{"formula": "K2AuAgS2", "sg": "No. 12", "xc": "r2SCAN", "remark": "without LO-TO splitting", "top zone-centre optical mode [cm^-1]": 348}
{"formula": "monoclinic LiMnO2", "sg": "No. 12", "xc": "PBEsol", "remark": "not the ground state; without LO-TO splitting", "top zone-centre optical mode [cm^-1]": 606, "measured": "LiMnO2 (Pmmn): highest zone-centre phonon = 657 cm⁻¹ (powder, Raman)"}
{"formula": "Zn4S2SeTe", "sg": "No. 160", "xc": "MACE-MPA-0 (machine-learned potential)", "remark": "without LO-TO splitting", "top zone-centre optical mode [cm^-1]": 237}
{"formula": "Si3GeO8", "sg": "Pmmm", "xc": "rigid-ion Morse (force field)", "remark": "without LO-TO splitting", "top zone-centre optical mode [cm^-1]": 1023}
{"formula": "AlB2Sb3", "sg": "No. 156", "xc": "HSE06", "remark": "without LO-TO splitting", "top zone-centre optical mode [cm^-1]": 601}
{"formula": "VCoSi", "sg": "P-62m", "xc": "PBEsol", "remark": "without LO-TO splitting", "top zone-centre optical mode [cm^-1]": 478}
{"formula": "La3FeSb", "sg": "No. 99", "xc": "r2SCAN", "remark": "without LO-TO splitting", "top zone-centre optical mode [cm^-1]": 158}
{"formula": "Li2HgSiSe4", "sg": "No. 82", "xc": "HSE06", "remark": "without LO-TO splitting", "top zone-centre optical mode [cm^-1]": 417}
{"formula": "AgAlB4", "sg": "No. 71", "xc": "PBEsol", "remark": "without LO-TO splitting", "top zone-centre optical mode [cm^-1]": 846}
{"formula": "YBi3O4Se2", "sg": "No. 38", "case": "under biaxial strain of -0.5% in the (001) plane", "xc": "r2SCAN", "remark": "without LO-TO splitting", "top zone-centre optical mode [cm^-1]": 528}
{"formula": "Ag3PSe4", "sg": "No. 215", "xc": "PBEsol", "remark": "without LO-TO splitting", "top zone-centre optical mode [cm^-1]": 347}
{"formula": "TiTaNbIr", "sg": "No. 216", "xc": "HSE06", "remark": "without LO-TO splitting", "top zone-centre optical mode [cm^-1]": 257}